First-principles data

At the LAK level, Mo3Ir3Ge2Si in P-6, #174 (keeping the Mo3Co3Ge2Si lattice) shows a computed band gap of 0.00 eV.
According to r2SCANh, CdS in P6_3mc, #186 (keeping the CdSe lattice) has a computed band gap of 1.79 eV. As measured, unstrained CdS (P63mc) has a band gap of 2.5 eV (298 K).
At the HSE06@PBE level, SiO2 in Ima2 (+1% uniaxial strain along [100]) shows a computed band gap of 7.45 eV. In experiments on unstrained SiO2 (quartz, P3121), the band gap is 9.0 eV (approximate).
At the LAK level, Ta3AlC4 in Cmmm, #65 shows a computed band gap of 0.00 eV.
According to LDA, Ba3ZnP2S in P4/mmm, #123 has a computed band gap of 0.15 eV.
According to PBE, CoCu in C2/m, #12 (C2/m-ordered) has a computed band gap of 0.00 eV.
At the GW (G0W0 from PBE) level, KHV2O6 in R3, #146 shows a computed band gap of 3.91 eV.
At the HSE06@PBE level, a sheet of GeSe (biaxially strained in plane by +3.2%) shows a computed band gap of 1.56 eV.
According to HSE06@PBE, MgSiO3 in Pbcn (-4.5% biaxial strain in the (010) plane) has a computed band gap of 6.85 eV. As measured, unstrained MgSiO3 (enstatite, Pbca) has a band gap of 8.8 eV (300 K, normal-incidence specular reflectance).
According to HSE06, ZrTiO4 in Cmmm, #65 ((100) in-plane biaxial strain of -2.4%, no out-of-plane cell relaxation) has a computed band gap of 3.73 eV. In experiments on unstrained ZrTiO4 (alloy, Pbcn), the band gap is 3.65 eV (diffuse reflectance at room temperature).
According to HSE06@PBE, Li4BaSe2I2 in P4/mmm, #123 has a computed band gap of 2.30 eV.
At the PBE level, BaCa2Ti3O9 in Cmmm, #65 ((100) in-plane biaxial strain of +0.5%) shows a computed band gap of 1.80 eV.
At the PBE level, Y4Sc2InBN8 in Pm, #6 shows a computed band gap of 0.79 eV.
According to r2SCAN, MoIrSiGe in Pmm2 has a computed band gap of 0.00 eV.
According to LDA, Hg4MgSeTe4 in I-4 (+0.75% uniaxial strain along [110]) has a computed band gap of 0.00 eV.
According to LDA, TiC in P-6m2, #187 has a computed band gap of 0.00 eV.
At the PBE0 level, Ge5Si3 in P3m1 shows a computed band gap of 1.52 eV.
At the PBE level, Rb5Cl3Br2 in Immm, #71 (keeping the K5Cl3Br2 lattice) shows a computed band gap of 4.91 eV.
At the PBEsol level, Mn3RhN in Pm-3m, #221 (at 12 GPa) shows a computed band gap of 0.00 eV.
According to HSE06, SnSi2 in I-4m2 (+1.6% biaxial strain in the (110) plane, other dimensions held) has a computed band gap of 0.92 eV.
At the HSE03 level, a sheet of TaInPCl (remark: doubtful: the step to a band edge, which was taken from another method's bands, may not hold here) shows a computed band gap of 0.00 eV.
According to PBE, monoclinic WO3 in P21/c (-1.6% biaxial strain in the (001) plane) has a computed band gap of 1.46 eV. Experiment gives WO3 (P21/c) a band gap of 2.6 eV (n-type).
At the HSE06@PBE level, Li8HfO6 in R-3, #148 ((0001) in-plane biaxial strain of +1.2%) shows a computed band gap of 7.25 eV.
At the PW91 level, Pd3Cu in Cmmm, #65 ((001) in-plane biaxial strain of +0.8%) shows a computed band gap of 0.00 eV.
At the HSE06 level, La2Zr2O7 pyrochlore shows a computed band gap of 5.53 eV.
According to PBE, Li2PbPAs in P4mm, #99 has a computed band gap of 0.00 eV.
According to PBE+D3(BJ), Sn4S7Se in Pm has a computed band gap of 0.84 eV.
According to r2SCAN, B1 HfC ((001) in-plane biaxial strain of -2%) has a computed band gap of 0.00 eV.
At the HSE06@PBE level, GeSi2O6 in C2 (+3% biaxial strain in the (001) plane) shows a computed band gap of 6.58 eV.
According to HSE06@PBE, a sheet of Sn2GeCdO4 has a computed band gap of 2.21 eV.
At the WC level, HfNbCN in R3m, #160 (under uniaxial strain of -0.5% in the [0001] direction) shows a computed band gap of 0.00 eV.
According to HSE06, HgSO4 in F-43m, #216 has a computed band gap of 3.68 eV. As measured, HgSO4 (Pmn21) has a band gap of 4.13 eV (298 K, UV-Vis-NIR transmittance).